First-principles data

SevenNet-l3i5 (machine-learned potential) run on HfTa2W2C5 in Imm2, no. 44, +2.4% uniaxial strain parallel to [010] finished: atomic volume = 11.3 A^3/atom
PET-MAD-S 1.6+D3(BJ) (machine-learned potential) run on Ca2CdSnF8 in P4mm, no. 99 finished: atomic volume = 14.2 A^3/atom
DFT (PBE) run on ordered Zr0.5Ti0.5O2 in P21/m, no. 11, under an applied pressure of 5 GPa finished: atomic volume = 11.0 A^3/atom
DFT (PBEsol) run on PdNiIn in P4/nmm, no. 129 finished: atomic volume = 15.6 A^3/atom
r2SCAN meta-GGA run on ReMoO6 in P4/nmm, -1.5% biaxial strain in the (001) plane finished: atomic volume = 13.3 A^3/atom
r2SCAN meta-GGA run on InGaAlSb3 in P3m1, no. 156, +2.25% uniaxial strain parallel to [1-100] finished: atomic volume = 31.5 A^3/atom
MACE-MPA-0 (machine-learned potential) run on Ti2NbTa2C5 in R3m, no. 160, under biaxial strain of +0.5% in the (10-10) plane finished: atomic volume = 10.9 A^3/atom
DFT (PBEsol) run on Ag11CuSn4 in Amm2, no. 38, under biaxial strain of +0.8% in the (001) plane finished: atomic volume = 18.1 A^3/atom
LAK run on rock-salt AlAs in Fm-3m finished: atomic volume = 18.4 A^3/atom; vs observed: AlAs (F-43m): volume = 22.67 Å³/atom (diffraction)
GFN1-xTB (tight binding) run on ordered Si0.5Sn0.5 in Pmma, no. 51, -1% uniaxial strain parallel to [010] finished: atomic volume = 26.8 A^3/atom
DFT-LDA run on L12 CuPt3 finished: atomic volume = 13.9 A^3/atom
PET-MAD-S 1.6 (machine-learned potential) run on GeTaCSn in P3m1, no. 156, under an applied pressure of 4 GPa finished: atomic volume = 18.8 A^3/atom